Simulation summary

We ran DFT-PBEsol on Rb2ScAlF4Cl4 [No. 139] and found that its volume is 20.8 Å³/atom.
When MnIrCoSn [F-43m] is calculated with HSE12s, the volume is 15.4 Å³/atom.
When CrPt5 [No. 6] (-1.2% uniaxial strain along [010]) is calculated with DFT-PBEsol, the volume is 14.6 Å³/atom.
When CoNi [No. 166] (at 9 GPa) is calculated with DFT-PBEsol, the volume is 10.0 Å³/atom.
When C16H10HgN4S4 [No. 5] (at 3 GPa) is calculated with r2SCAN+D3(BJ), the volume is 10.5 Å³/atom. Experimentally, C16H10HgN4S4 (C2) at ambient pressure has a volume of 12.51 Å³/atom (105 K, diffraction).
We ran DFT-r2SCAN on Mg2RuFeO6 [R3] (R3 order with 54% unlike pairs) and found that its volume is 10.4 Å³/atom.
We ran DFT-HSE06 on Ca6SnSiO2 [No. 123] (P4/mmm order with 33% unlike pairs) and found that its volume is 21.7 Å³/atom.
When Ga5Al3N4P4 [No. 160] is calculated with DFT-PBEsol, the volume is 15.4 Å³/atom.
We ran MACE-MPA-0 (machine-learned potential) on Fe5Pt4Pd [No. 47] and found that its volume is 14.1 Å³/atom.
When YAgSn [No. 186] (+3.6% biaxial strain in the (0001) plane) is calculated with SevenNet-0 (machine-learned potential), the volume is 24.8 Å³/atom.
We ran DFT-r2SCAN on Tl2LiMnH6 [No. 164] (at 6 GPa) and found that its volume is 10.6 Å³/atom.
When TiNb9 [No. 123] is calculated with GFN1-xTB (tight binding), the volume is 18.6 Å³/atom.